Computed values

## ordered Sn0.25Si0.75 (space group P-4m2, no. 115), at 2 GPa
HSE results
cell volume per atom: 22.7 Å³ per atom

## CrB-type CaSi (space group Cmcm, no. 63), -2% uniaxial strain along [100]
PBEsol+D3 results
cell volume per atom: 22.4 Å³ per atom
measured: unstrained CaSi (Cmcm): volume 24.22 Å³/atom (diffraction)

## Cs3Cd2Cl7 (space group I4/mmm)
GGA-PBEsol results
cell volume per atom: 30.7 Å³ per atom

## As2PbZn (space group R3m, no. 160)
r²SCAN results
cell volume per atom: 26.6 Å³ per atom

## ordered Sn0.5Ge0.5 (space group P-6m2, no. 187)
GGA-PBEsol results
cell volume per atom: 28.6 Å³ per atom

## ordered Zr0.5Ti0.5S2 (space group Imma, no. 74)
GGA-PBEsol results
cell volume per atom: 20.6 Å³ per atom

## BaCuP (space group P63/mmc, no. 194)
HSE results
cell volume per atom: 23.6 Å³ per atom

## Ga5Al2SbAs6 (space group R3m), +2% uniaxial strain along [11-20]
HSE results
cell volume per atom: 24.0 Å³ per atom

## CuAu-I-type MnPd, -2.25% uniaxial strain along [110]
r²SCAN results
cell volume per atom: 14.9 Å³ per atom
measured: unstrained MnPd (P4/mmm): volume 14.84 Å³/atom (diffraction)

## CoMo3 (space group Immm, no. 71), +0.5% uniaxial strain along [001]
r²SCAN+rVV10 results
cell volume per atom: 14.6 Å³ per atom

## MgRhSb (space group F-43m, no. 216)
HSE results
cell volume per atom: 19.7 Å³ per atom

## C2InSeTi4 (space group P-6m2, no. 187)
SevenNet-l3i5 (machine-learned potential) results
cell volume per atom: 14.5 Å³ per atom

## Nb2O8ScY (space group P2, no. 3)
HSE results
cell volume per atom: 12.1 Å³ per atom

## HSn (space group R-3m, no. 166)
r²SCAN+D3(BJ) results
cell volume per atom: 19.6 Å³ per atom

## Ca2FN2 (space group C2/c, no. 15), +1% biaxial strain in the (001) plane
r²SCAN results
cell volume per atom: 15.0 Å³ per atom

## AlCuNiZr (space group P-3m1, no. 164)
HSE12s+SOC results
cell volume per atom: 14.9 Å³ per atom